Benchmark for C8H9NO5S (P-1)

Volume. Experiment gives 10.18 Å³/atom (296 K, diffraction) and 10.06 Å³/atom (130 K, diffraction). Calculations give 9.39 Å³/atom with r2SCAN+rVV10.